Calculated properties

Co3LiCs2F12 (#12) was studied in PBE+U, where its largest local spin magnetic moment μ_spin equals 3.260 Bohr magnetons.
Within PBEsol, Fe2BaS4 (#182) (uniaxial strain ε = -2% along [11-20]) is found to have a largest local spin magnetic moment μ_spin of 2.677 Bohr magnetons, a strain energy per atom of 1.448 meV atom⁻¹ and a uniaxial stress σ (positive in tension) of -0.860 GPa.
Within PBE+U, Co2FeF9 (#1) is found to have a largest local spin magnetic moment μ_spin of 4.390 Bohr magnetons.
CoCrSi6As6 (#4) was studied in PBE, where its largest local spin magnetic moment μ_spin equals 2.620 Bohr magnetons.
TaCrO4 (#31) (alternating spin-up and spin-down (001) planes) was studied in PBE+U, where its largest local spin magnetic moment μ_spin equals 2.889 Bohr magnetons.
MnCdTe2 (#122) was studied in PBEsol (remark: not the ground state), where its largest local spin magnetic moment μ_spin equals 4.230 Bohr magnetons and its relative energy vs. the R3m polymorph equals -9.40 meV atom⁻¹.
IrSrBa2O6 (#225) was studied in PBE, where its largest local spin magnetic moment μ_spin equals 1.164 Bohr magnetons.
CrNaO2 (#12) was studied in PBE, where its largest local spin magnetic moment μ_spin equals 2.354 Bohr magnetons.
Within PBE, NdLaO3 (#156) (-0.5% biaxial strain parallel to (0001)) is found to have a largest local spin magnetic moment μ_spin of 2.798 Bohr magnetons, a strain energy per atom of 0.661 meV atom⁻¹ and a mean in-plane stress σ_∥ (positive = tensile) of -1.161 GPa.
Within PBEsol, Mn2PI (#166) is found to have a largest local spin magnetic moment μ_spin of 3.603 Bohr magnetons.
Mn2LaKO6 (#123) (alternating spin-up and spin-down (001) planes) was studied in PBE, where its largest local spin magnetic moment μ_spin equals 2.693 Bohr magnetons.
NaFeO2 (P41212) (started as P212121) was studied in HSE06 (remark: not the ground state), where its largest local spin magnetic moment μ_spin equals 4.170 Bohr magnetons. When NaFeO2 (β, Pna21) is measured, the ordered moment is 4.2 μB (for Fe, 290 K).
Within HSE06, MnNa2Cl4 (#55) is found to have a largest local spin magnetic moment μ_spin of 4.575 Bohr magnetons.
NiMgB3O7 (#67) was studied in PBE+U, where its largest local spin magnetic moment μ_spin equals 1.370 Bohr magnetons.
Within PBE, zircon VGdO4 (-2% biaxial strain parallel to (001)) is found to have a largest local spin magnetic moment μ_spin of 6.775 Bohr magnetons, a strain energy per atom of 8.439 meV atom⁻¹ and a mean in-plane stress σ_∥ (positive = tensile) of -4.702 GPa.
MnSeO3F (#14) was studied in r²SCAN, where its largest local spin magnetic moment μ_spin equals 3.780 Bohr magnetons.
Within PBE, CrLaKO4 (#65) (alternating spin-up and spin-down (001) planes) is found to have a largest local spin magnetic moment μ_spin of 2.253 Bohr magnetons and an E − E(FM start) of -6.37 meV per Cr atom.
V2K3SbO6 (#12) was studied in PBE+U, where its largest local spin magnetic moment μ_spin equals 2.620 Bohr magnetons.
triclinic NiBiO3 was studied in r²SCAN, where its largest local spin magnetic moment μ_spin equals 1.600 Bohr magnetons. Experiment gives it an ordered moment of 1.76 μB (for Ni, 5 K, neutron powder diffraction).
MnCsPO4 (#62) was studied in PBE+U, where its largest local spin magnetic moment μ_spin equals 4.590 Bohr magnetons.
Nb2ZnNi3O9 (#158) was studied in PBE+U, where its largest local spin magnetic moment μ_spin equals 1.780 Bohr magnetons.
CoLiPO4 (#148) was studied in rev-vdW-DF2, where its largest local spin magnetic moment μ_spin equals 2.535 Bohr magnetons and its relative energy vs. the Pnma polymorph equals 46.11 meV atom⁻¹. In the lab, CoLiPO4 (Pnma) shows an ordered moment of 3.54 μB (for Co, at a low temperature, by neutron diffraction, on a single crystal).
Within PBEsol, Nd2O3 (#164) ((0001)-plane biaxial strain: +1.5%, cell clamped out of plane) is found to have a largest local spin magnetic moment μ_spin of 2.816 Bohr magnetons, a strain energy per atom of -8.153 meV atom⁻¹ and a mean in-plane stress σ_∥ (positive = tensile) of 4.184 GPa. Experimentally, unstrained Nd2O3 (trigonal A-type, P-3m1) has an ordered moment of 1.87 μB (ceramic, for Nd, 0.28 K, neutron powder diffraction).
VRb2F7 (#59) was studied in r²SCAN, where its largest local spin magnetic moment μ_spin equals 0.000 Bohr magnetons.